Simulation summary

crystal & space group & system & functional & remark & cell volume per atom [Å^3/atom] & measured \\
\hline
PtIrFeV & Pmmm, No. 47 & - & r²SCAN & doubtful & 13.8 & - \\
CSi9 & I-4, No. 82 & - & PET-OMAD-S (machine-learned potential) & - & 17.5 & - \\
W3MoRh2 & Fmm2 & - & PBEsol & - & 15.4 & - \\
TiTaWRh & F-43m & - & PET-OMAD-S (machine-learned potential) & - & 15.5 & - \\
Ta5Sc & P-62m, No. 189 & - & r²SCAN & - & 19.2 & - \\
YHfCu4Al2 & P-6m2 & - & r2SCAN+SOC & - & 16.0 & - \\
RuW & Pmma, No. 51 & - & PBEsol & - & 14.5 & - \\
Pb2ScTaO6 & P4/mmm & - & r²SCAN & - & 13.5 & - \\
Ga3AlZn4Sc2 & C222, No. 21 & - & r²SCAN & - & 16.8 & - \\
Si5GeSn4 & R3m & at 4 GPa & HSE06 & - & 24.6 & - \\
Zn2SeTe & R3m, No. 160 & under biaxial strain of +1% in the (0001) plane & r²SCAN & - & 26.0 & - \\
MgBeSn2As4 & I-4 & - & PET-OMAD-S (machine-learned potential) & - & 24.6 & - \\
GeSi4C4Sn & I-4, No. 82 & - & r2SCANh & - & 13.0 & - \\
InAl3N2PAs & P1, No. 1 & - & r²SCAN & - & 16.2 & - \\
Al5P2AsSb2 & I-4m2, No. 119 & - & r²SCAN & - & 24.3 & - \\
germanium & P4_32_12, No. 96 & - & HSE06 & - & 20.8 & volume 20.45 Å³/atom (diffraction) \\